Formula; Space group; Case; Functional; Remark; Result; expt.
NaErPd₆O₈; Pm3̄, No. 200; -; DFT-HSE06; 4f levels left out; calculated minimum direct band gap 0.50 eV; -
PtP₄F₁₂(411); I4̄3m, No. 217; -; r²SCAN+rVV10; -; specific surface energy 0.12 J m⁻²; -
Hf16Ni31InAl16; I-4m2; -; DFT-r2SCAN; -; formation enthalpy -0.60 eV per atom; -
Hf₄Au₃AlN₂; P3̄m1, No. 164; -; DFT-r2SCAN; -; atomic volume 16.3 Å3/atom; -
Mn₂Si₃; P4̄c2, No. 116; -; DFT-r2SCAN; -; formation enthalpy -0.11 eV per atom; -
Ca₃Cu₄Zn₄(332); I4̄3m, No. 217; -; DFT-r2SCAN; -; specific surface energy 1.06 J m⁻²; -
Ba₂Mg₁₄Pt₈Cu₂₁; P3̄m1, No. 164; -; DFT-r2SCAN; -; magnetization M 0.00 μB/atom; -
EuPd₁₅Se₃₂; P1, No. 1; -; r²SCAN+rVV10; -; "shear modulus 20 GPa; modulus of elasticity in tension 51 GPa"; -
ordered HfGe₀.₅Si₀.₅O₄; C2/m, No. 12; -; DFT-HSE06; -; "calculated minimum direct band gap 6.74 eV; calculated band gap including spin-orbit coupling 6.74 eV"; -
Ba₂Bi₂O₇; Imma, No. 74; -; r²SCAN+rVV10; -; bulk modulus B0 116 GPa; -
HfOSe; P4/nmm; (001) surface; r²SCAN+rVV10; -; IP 6.62 eV; -
TlHoTe₂(101̄4); R3̄m, No. 166; against: TiO2; r²SCAN+rVV10; 4f levels left out; "ionization potential (semilocal DFT) 4.03 eV; electron affinity χ from a semilocal functional 3.29 eV"; -
Si₂ON₂; R3̄m, No. 166; -; rev-vdW-DF2; -; magnetization M 0.00 μB/atom; -
BiInF₈(001); P1̄, No. 2; atoms: as cut; HSE06, as a correction to r²SCAN+rVV10; -; "HSE06-calculated ionization energy (IE) 11.86 eV; EA (HSE06) 8.19 eV"; -
Hf₂CN; P6₃/mmc, No. 194; -; DFT-r2SCAN; -; calculated VBM–CBM gap 0.00 eV; -
YSc₂CdN(210); P4/mmm, No. 123; -; DFT-r2SCAN; -; work function 2.98 eV; -
LaW₂AsO₉; C2/c, No. 15; -; DFT-r2SCAN; -; "ρ_calc 5.46 g/cm^3; formation energy ΔEcp relative to the most competing phases 32 meV per atom; atomization energy per atom 6.16 eV per atom"; -
TlGa₅(OH)₆F₁₂; P1̄, No. 2; -; DFT-r2SCAN; -; formation enthalpy -2.10 eV per atom; -
Sc₂Zr₃Pb₂B₈; P6̄m2, No. 187; -; DFT-r2SCAN; -; atomic volume 13.3 Å3/atom; -
Cs₂MgBr₄; I4/mmm, No. 139; -; DFT-r2SCAN; -; formation enthalpy -1.93 eV per atom; -
TlYTeSe; P63mc; -; r²SCAN+rVV10; -; "ρ_calc 6.61 g/cm^3; formation energy ΔEcp relative to the most competing phases 15 meV per atom; atomization energy per atom 4.37 eV per atom"; -
Fe₅Si₃; Cmmm, No. 65; -; DFT-r2SCAN; -; "max. atomic moment 2.87 Bohr magnetons; volume magnetization μ0M 0.00 T; absolute spin polarisation at the Fermi level 0.00 %; energy gain of the FM state over the most stable alternative spin configuration -5.7 meV per magnetic atom"; "Fe5Si3 (D8_8 (Mn5Si3 type), P63/mcm): ordered moment 1.55 μB (for Fe, 0 K, 6g site); Fe5Si3 (P63/mcm): saturation magnetisation 0.75 T"
Pb₂ZnTeO₆; Fm3̄m, No. 225; -; DFT-HSE06; -; magnetization M 0.00 μB/atom; -
LiGaSe₂; I4̄2d, No. 122; -; DFT-HSE06; -; calculated VBM–CBM gap 3.24 eV; band gap 3.4 eV (powder, optical band gap)
MoGa₃₁Sn₈Sb₁₆Te₈; Cm, No. 8; -; r²SCAN+rVV10; -; formation enthalpy -0.14 eV per atom; -
hexagonal SrMnO₃; P6₃/mmc, No. 194; -; r²SCAN+U; -; bulk modulus B0 140 GPa; bulk modulus 115.6 GPa (4-layer polytype, powder, synchrotron XRD in diamond anvil cell)
SiS₂; P2₁/c, No. 14; -; DFT-HSE06; -; calculated VBM–CBM gap 4.51 eV; -
SnTa₃S₆; P6₃/mcm, No. 193; -; DFT-r2SCAN; -; "shear modulus 47 GPa; modulus of elasticity in tension 115 GPa"; -
TlTi₆O₄N₄; P2₁/m, No. 11; -; DFT-r2SCAN; -; formation enthalpy -2.30 eV per atom; -
GaOCl; Pca2₁, No. 29; -; r²SCAN, averaged at 300 K, over all directions; -; mean hole effective mass mh* 3.24 m₀; -
BN; P6₃/mmc, No. 194; -; DFT-r2SCAN; -; ε_elec from r2SCAN 3.60; electronic permittivity 4.95 (hexagonal, in the basal plane)
BiScO₃; R3̄, No. 148; -; DFT-r2SCAN; -; ε_elec from r2SCAN 4.37; -